BaSrZn₄O₆ (space group No. 12) by r2SCAN -> V/N 12.8 Å³ per atom
NbVAu₂ (space group No. 123) by PBEsol -> min. optical phonon freq. at Γ (imag. as negative) 84.49 cm^-1
low-pressure magnesium boron nitride by HSE06 -> cell parameter a 3.533 angstrom, cell length c 16.02 angstrom, theoretical density 2.412 g/cm3, average nearest-neighbor distance ⟨d_NN⟩ 1.737 angstrom, minimum first-shell distance around N 1.336 angstrom, longest N bond length in the first coordination shell 2.040 angstrom [experiment: a = 3.545, c = 16.035 Å (diffraction), density = 2.39 g/cm³ (hexagonal, Mg3BN3(I), low-pressure phase)]
MgCdZnS₃ (space group No. 1) by TASK -> electron effective mass 0.29 m_e
Zr₂N₂Te (space group No. 194), under 15 GPa by AM05 -> V/N 14.9 Å³ per atom
BaSn₃O₄ (space group No. 190) by MACE-MPA-0 (machine-learned potential) (remark: without LO-TO splitting) -> ω_max(Γ) 537 cm^-1
RhNiAl₂ (space group No. 225) by SevenNet-l3i5 (machine-learned potential) -> B_0 169 GPa
Ga5P4Sb (space group I-4), on the lattice of In5P4Sb by PBEsol0 -> computed minimum direct energy gap 0.803 eV
ZnCuAl (space group No. 40) by PBEsol -> room-temperature resistivity 10.9 μΩ·cm
AuPSe₄ (space group No. 2) by PET-OMat-S+D3(BJ) (machine-learned potential) -> B_0 18 GPa
RbMgSbBr₆ (space group No. 149) by r2SCAN (remark: doubtful: two programs disagree under PBEsol) -> electron effective mass 1.13 m_e
Pt₂PdAl (space group No. 69) by LAK (remark: doubtful: it includes the strain energy of another functional's geometry) -> enthalpy of formation -0.64 eV/atom
Ge2Si3C3 (space group P3m1), +4.5% shear strain between [11-20] and [1-100] by r2SCAN -> DOS within ~0.2 eV of E_F 0.218 states/eV per atom, strain energy E_s 9.560 meV/atom, shear stress τ 5.189 GPa
CdSb₂PbO₆ (space group No. 146) by r2SCAN -> min. optical phonon freq. at Γ (imag. as negative) 58.52 cm^-1
ZrTiCu (space group I4mm) by MS-B86bl -> DOS within ~0.2 eV of E_F 0.592 states/eV per atom, Fermi velocity averaged over the Fermi surface 3.348 10⁵ m/s
ScTi₅ (space group No. 189), using the ScZr₅ cell parameters by HSE06 -> min. optical phonon freq. at Γ (imag. as negative) -148.2 cm^-1
NaCl-type magnesium telluride, under 0.5 GPa by r2SCAN -> lattice thermal conductivity at 300 K, averaged over x, y and z 5.543 W/mK, direction-averaged lattice contribution to the thermal conductivity at 300 K with every element isotopically pure 5.644 W/mK
Ta₂NbN₃ (space group No. 190) by PBEsol -> DOS within ~0.4 eV of E_F 0.137 states/eV per atom
Rb2FeBr4 (space group I4/mmm) by r2SCAN (remark: not the ground state) -> theoretical density 3.834 g/cm3, average nearest-neighbor distance ⟨d_NN⟩ 2.860 angstrom, cell parameter a 5.324 angstrom, cell length c 16.70 angstrom, average Fe-site bond length (6 nearest neighbors) 2.639 angstrom
Ca3InN (space group Pm-3m) by SevenNet-l3i5 (machine-learned potential) -> min. optical phonon freq. at Γ (imag. as negative) 98.95 cm^-1
NaTl₂AlF₆ (space group No. 225) by PBEsol (remark: without LO-TO splitting) -> ω_max(Γ) 550 cm^-1
Bi3Sb2Te (space group P-3m1) by HSE06 (remark: doubtful: it includes the strain energy of another functional's geometry) -> enthalpy of formation 0.01 eV/atom
TaMo₂ (space group No. 227) by HSE06 -> computed E_g 0.00 eV
Mg2Zn3O5 (space group Imm2) by HSE06 -> B_0 137 GPa